First-principles data

Measurements on YTaO4 (P2/c) find an optical gap of 5.1 eV (at an unstated temperature, from absorption and luminescence, on a powder). We ran HSE06@PBE on M'-yttrium tantalate and found that its calculated widest gap near the Fermi level is 5.960 eV and its calculated gap between filled and empty levels is 5.960 eV.

We ran RPBE on SnSiC2 in P3m1 and found that its calculated widest gap near the Fermi level is 1.208 eV and its calculated gap between filled and empty levels is 1.208 eV.

We ran LAK on a neutral oxygen vacancy defect in O3-ScNaO2 in #166 (periodic cell with 28 atoms) and found that its calculated widest gap near the Fermi level is 3.127 eV and its calculated gap between filled and empty levels is 1.436 eV.

When a neutral rubidium vacancy defect in ordered Cs0.25Rb0.75H in #221 (periodic cell with 32 atoms) is calculated with PBE+D3(BJ) (remark: doubtful: the moment doesn't fit the electron count, so bands are partly filled on this k-mesh), the calculated widest gap near the Fermi level is 2.527 eV and the calculated gap between filled and empty levels is 0.000 eV.

When ScMgSe2I in #119 is calculated with LDA, the calculated widest gap near the Fermi level is 1.580 eV and the calculated gap between filled and empty levels is 1.580 eV.

We ran HSE06 on GaAl5N6 in Cm and found that its calculated widest gap near the Fermi level is 4.897 eV and its calculated gap between filled and empty levels is 4.897 eV.

When a strontium atom occupying a calcium lattice site in ordered Ba0.5Ca0.5TiO3 in #25 (substitution level 1/4) is calculated with PBE, the calculated widest gap near the Fermi level is 1.994 eV and the calculated gap between filled and empty levels is 1.994 eV.

We ran RPBE on Bi substituting for Si (site 1 of 2) in HfZrSi2O8 in I-4m2 (1 in 6) and found that its calculated widest gap near the Fermi level is 2.715 eV and its calculated gap between filled and empty levels is 0.580 eV.

We ran r2SCAN+D3(BJ) on a carbon atom occupying a phosphorus lattice site (next to 4 Ga) in ordered Ga0.75Al0.25P in #115 (substitution level 1/16) and found that its calculated widest gap near the Fermi level is 1.703 eV and its calculated gap between filled and empty levels is 0.000 eV.

When a vanadium atom occupying a molybdenum lattice site (site 2 of 2) in Mo2CdCaO8 in #82 (substitution level 1/4) is calculated with PBEsol, the calculated widest gap near the Fermi level is 2.477 eV and the calculated gap between filled and empty levels is 0.000 eV.

When neutral arsenic on the phosphorus site (site 2 of 2) in ordered AlP0.5As0.25Sb0.25 in #1 (periodic cell with 32 atoms) is calculated with PBE, the calculated widest gap near the Fermi level is 0.818 eV and the calculated gap between filled and empty levels is 0.818 eV.

Experiment gives undoped SiO2 (quartz, P3121) a band gap of 9.0 eV (approximate). We ran revPBE on a neutral copper interstitial defect in alpha-cristobalite silicon dioxide (periodic cell with 24 atoms) and found that its calculated widest gap near the Fermi level is 1.215 eV and its calculated gap between filled and empty levels is 0.000 eV.